When GaAgO2 (R-3m) is measured, the optical gap is 2.4 eV (powder, optical onset). Calculations on α-GaAgO2 with HSE06 hybrid DFT yield a calculated band gap of 2.0 eV. With HSE06 hybrid DFT, we obtain for tetragonal Ta3HfSiB3O16 (P-4m2, #115) a calculated band gap of 4.8 eV. With HSEsol, we obtain for LiSrAlN2 (P2/m) a calculated band gap of 2.1 eV. With HSE06 hybrid DFT, we obtain for monoclinic MgLi5NaTe4 (P2_1/m, #11) a calculated band gap of 3.2 eV. With HSE06 hybrid DFT, we obtain for triclinic TaHf6GdO16 (P1, #1) a calculated band gap of 5.2 eV. With r²SCAN+rVV10, we obtain for MgBe3Te4 (P-4m2) a calculated band gap of 2.2 eV. With r2SCAN meta-GGA, we obtain for tetragonal ordered Zr2Si2AsSe0.5S0.5 (P4mm, #99) a calculated band gap of 0.0 eV. With r²SCAN+rVV10, we obtain for tetragonal AlZn2Mg4LiO8 (I4/mmm, #139) a calculated band gap of 3.3 eV. With HSE06 hybrid DFT, we obtain for rhombohedral In17GdSiSe8S9 (R3m, #160) a calculated band gap of 1.0 eV. With r²SCANh, we obtain for trigonal Cd2YAsSe2 (P-3m1, #164) a calculated band gap of 0.8 eV. Calculations on triclinic LiIn7Ge7O28S (P1, #1) with HSE06 hybrid DFT yield a calculated band gap of 3.4 eV. With HSE06 hybrid DFT, we obtain for monoclinic Li2SrO4 (C2/m, #12) a calculated band gap of 5.0 eV. Calculations on orthorhombic GaCl2F (Immm, #71) with r2SCAN meta-GGA yield a calculated band gap of 4.2 eV. With HSE06 hybrid DFT, we obtain for monoclinic V6Sc2O9 (C2/m, #12) a calculated band gap of 2.5 eV. Calculations on triclinic Si5As6O25 (P1, #1) with HSE06 hybrid DFT yield a calculated band gap of 4.8 eV. Calculations on trigonal Pt3W (P-3m1, #164) with r2SCAN meta-GGA yield a calculated band gap of 0.0 eV. Calculations on orthorhombic ZrCa2O4 (Pbca, #61) with r2SCAN meta-GGA yield a calculated band gap of 4.5 eV. With r²SCANh, we obtain for triclinic Al5In6Cu12TlS24 (P1, #1) a calculated band gap of 1.5 eV. With r²SCANh, we obtain for tetragonal PbCd15Ge8Si8P32 (P-4, #81) a calculated band gap of 1.1 eV. Calculations on tetragonal Fe2MnS4 (I-4, #82) with HSE06 hybrid DFT yield a calculated band gap of 2.0 eV. With r²SCAN+rVV10, we obtain for GaCl3 (R-3) a calculated band gap of 4.4 eV. Calculations on trigonal HgY2Se2S2 (P-3m1, #164) with HSE06 hybrid DFT yield a calculated band gap of 2.7 eV. With r2SCAN meta-GGA, we obtain for monoclinic Ti3Sc3C5 (Cm, #8) a calculated band gap of 0.0 eV. With DD-r²SCANH with spin-orbit coupling, we obtain for triclinic TeClF5 (P1, #1) a calculated band gap of 8.0 eV. With r2SCAN meta-GGA, we obtain for triclinic Nb3BiO10 (P-1, #2) a calculated band gap of 1.8 eV. Calculations on rhombohedral V2Pb2SrO8 (R-3m, #166) with r2SCAN meta-GGA yield a calculated band gap of 3.5 eV. With HSEsol, we obtain for triclinic Bi16AgLu15O48 (P1, #1) a calculated band gap of 2.1 eV. With r2SCAN meta-GGA, we obtain for cubic Ac3S4 (I-43d, #220) a calculated band gap of 0.0 eV. With DD-r²SCANH with spin-orbit coupling, we obtain for monoclinic ZrTe2O6 (P2_1/c, #14) a calculated band gap of 5.4 eV. Calculations on monoclinic MoZr22CaO24N16 (Pm, #6) with r²SCANh yield a calculated band gap of 2.8 eV. Calculations on hexagonal Mg2Ca3Te5 (P6_3/mmc, #194) with DD-RSH-CAM with spin-orbit coupling yield a calculated band gap of 2.6 eV. Calculations on AgCuMgSiTe3Se (Pc) with HSE06 hybrid DFT yield a calculated band gap of 1.9 eV.